compound	space group	system	theory	remark	result	lab value
BeAg₂GeS₄	I4̄	-	r2SCAN	-	lowest optical phonon at the zone centre (negative if imaginary) 36.84 cm⁻¹; mean lattice thermal conductivity at 300 K 1.245 W/(m K); lattice thermal conductivity across the c axis at 300 K 1.347 W/(m K); lattice thermal conductivity along the c axis at 300 K 1.041 W/(m K); mean lattice thermal conductivity at 300 K with a single isotope of each element 1.250 W/(m K)	-
K₂Li₄BiSb	Pmm2	-2.25% uniaxial strain along [001]	r2SCAN	-	lowest optical phonon at the zone centre (negative if imaginary) 63.42 cm⁻¹	-
LaAuO₂	R3̄m	-	MACE-MPA-0 (machine-learned potential)	-	lowest optical phonon at the zone centre (negative if imaginary) 77.01 cm⁻¹	-
KNa2Ag3SbP	R3m	-	PET-OMAD-S (machine-learned potential)	-	lowest optical phonon at the zone centre (negative if imaginary) 54.61 cm⁻¹	-
AgAuS₂	C2/m	-	r2SCAN	-	lowest optical phonon at the zone centre (negative if imaginary) 44.28 cm⁻¹	-
Sc₂Ni₂Te	P6̄m2	-	PBEsol	-	lowest optical phonon at the zone centre (negative if imaginary) 91.09 cm⁻¹	-
HfO₂	P4₂/nmc	+3% uniaxial strain along [001]	r2SCAN	-	lowest optical phonon at the zone centre (negative if imaginary) 46.63 cm⁻¹	-
GeBi₂Te₄	R3̄m	on the lattice of SnBi2Te4	r2SCAN+rVV10	-	lowest optical phonon at the zone centre (negative if imaginary) -32.99 cm⁻¹	-
BaSrZnF₆	Imm2	-	r2SCAN	-	lowest optical phonon at the zone centre (negative if imaginary) -134.0 cm⁻¹; mean electronic relative permittivity 2.371; long-wavelength refractive index (mean over directions) 1.540	-
AlSeCl₇	P1	at 4 GPa	r2SCAN+D3(BJ)	-	lowest optical phonon at the zone centre (negative if imaginary) 63.74 cm⁻¹	-
Sr2Au2NiO2Se2	I4/mmm	-	PBEsol	-	lowest optical phonon at the zone centre (negative if imaginary) -54.12 cm⁻¹	-
Rb2PtF4Cl2	I4/mmm	on the lattice of Cs2PtF4Cl2	r2SCAN	-	lowest optical phonon at the zone centre (negative if imaginary) -63.97 cm⁻¹; mean electronic relative permittivity 2.482; long-wavelength refractive index (mean over directions) 1.575; birefringence (extraordinary less ordinary index) 0.177	-
γ-InSe	-	+2.4% biaxial strain in the (0001) plane, other dimensions held	rev-vdW-DF2	-	lowest optical phonon at the zone centre (negative if imaginary) 37.38 cm⁻¹	-
Hf₃MoIr₂	Cmmm	-	PET-MAD-S 1.6 (machine-learned potential)	-	lowest optical phonon at the zone centre (negative if imaginary) 84.42 cm⁻¹	-
wurtzite InAs	P6₃mc	-1% uniaxial strain along [11-20]	r2SCAN	-	lowest optical phonon at the zone centre (negative if imaginary) 41.57 cm⁻¹	-
W₂NiAl₃	R3̄m	-4.5% uniaxial strain along [0001]	EAM (force field)	doubtful: it relaxed to a cell whose proportions differ from the given one's by over 8%	lowest optical phonon at the zone centre (negative if imaginary) 52.82 cm⁻¹	-
Pb₂SnMgSe₄	Pm	-	r2SCAN	-	lowest optical phonon at the zone centre (negative if imaginary) 18.80 cm⁻¹; mean electronic relative permittivity 8.024; long-wavelength refractive index (mean over directions) 2.833	-
GaGeSb	R3̄m	-	MACE-MPA-0 (machine-learned potential)	-	lowest optical phonon at the zone centre (negative if imaginary) 32.20 cm⁻¹	-
Cu₃Ni	R3̄m	-	PET-OMat-S (machine-learned potential)	-	lowest optical phonon at the zone centre (negative if imaginary) -27.70 cm⁻¹	-
Na2SrPbBr6	R3	-	PBEsol	-	lowest optical phonon at the zone centre (negative if imaginary) 40.52 cm⁻¹; mean electronic relative permittivity 3.511; long-wavelength refractive index (mean over directions) 1.874; birefringence (extraordinary less ordinary index) -0.007	-
Ga₄AlP₃Sb₂	R3m	on the lattice of Ga4AlAs3Sb2	PET-MAD-S 1.6 (machine-learned potential)	-	lowest optical phonon at the zone centre (negative if imaginary) 44.12 cm⁻¹	-
ordered Hg₀.₅Cd₀.₅S	Cm	-	PBEsol	-	lowest optical phonon at the zone centre (negative if imaginary) 25.01 cm⁻¹	-
CdP2	Pna21	-1.5% uniaxial strain along [010]	r2SCAN+D3(BJ)	-	lowest optical phonon at the zone centre (negative if imaginary) 57.39 cm⁻¹; mean electronic relative permittivity 8.786; long-wavelength refractive index (mean over directions) 2.964	unstrained CdP2 (P43212): refractive index 3.422 (single crystal, at 632.8 nm, in the basal plane, 293 K); unstrained CdP2 (tetragonal): electronic permittivity 7.7 (single crystal, along c, 300 K, infrared reflectivity oscillator fit)
VPd3Se4	P-43m	-	HSE06	-	lowest optical phonon at the zone centre (negative if imaginary) 26.99 cm⁻¹	-